First-principles data

* yttrium copper tin selenide (Y3CuSnSe7) (space group P6_3): r2SCAN E_form -1.49 eV per atom
* Ca6NbO8 (space group Fm-3m): r2SCAN volume 14.3 Å^3/atom
* titanium cobalt silicide (TiCoSi) (space group Pnma), no spin: r2SCAN crystal density 5.84 g/cm³, E_coh per atom 5.45 eV per atom, DOS at E_F 0.784 per eV per atom
* LiNbO2 (space group P63/mmc): HSE06 volume 9.4 Å^3/atom; vs experiment: volume 9.66 Å³/atom (diffraction)
* Mn-Co-Ga compound MnCo2Ga3 (space group P4/mmm), (110) facet: r2SCAN γ_surf 1.48 J/m²
* cadmium bismuth phosphide (CdBiP) (space group C2): r²SCAN+rVV10 volume 27.2 Å^3/atom
* rock-salt NaBr (space group Fm-3m): r2SCAN K_0 22 GPa; vs experiment: bulk modulus 19 GPa (cubic, polycrystal, 293 K)
* barium platinum arsenide (BaPt2As2) (space group P-1), no spin: r2SCAN volume 21.8 Å^3/atom
* Fe-Co-Al compound Fe2Co2Al (space group R-3m), (10-17) facet: r2SCAN γ_surf 2.63 J/m²
* Ag2GeTeS2 (space group Cmc21): HSE06 calculated minimum vertical gap between the valence and conduction bands 1.39 eV
* Ir2HfIn (space group I4/mmm): r2SCAN magnetic moment 0.00 Bohr magnetons per atom
* Ti2IrAl3 (space group P63/mmc): PBEsol+DMFT at 600 K with a fixed double counting, paramagnetic paramagnetic DMFT band gap 0.0 eV, DMFT quasiparticle mass enhancement m*/m_b 1.31, DMFT electronic specific heat coefficient per formula unit 28.4 mJ/(mol K²), instantaneous local moment from dynamical mean-field theory 1.669 μB, long-time local moment from DMFT 0.43 μB
* Ac-Ni-Zn compound AcNiZn2 (space group Cmcm): r2SCAN E_form -0.34 eV per atom
* Mg4Rh3Ag (space group R-3m): r2SCAN crystal density 6.96 g/cm³, formation energy with respect to competing phases 3 meV per atom, E_coh per atom 3.70 eV per atom, DOS at E_F 0.37 per eV per atom
* PbSiTe3 (space group P-31m), (0001) facet: r²SCAN+rVV10 γ_surf 0.17 J/m²
* Nb-V-Cr compound NbVCr (space group Imma): r2SCAN modulus of rigidity 83 GPa, Young's modulus 218 GPa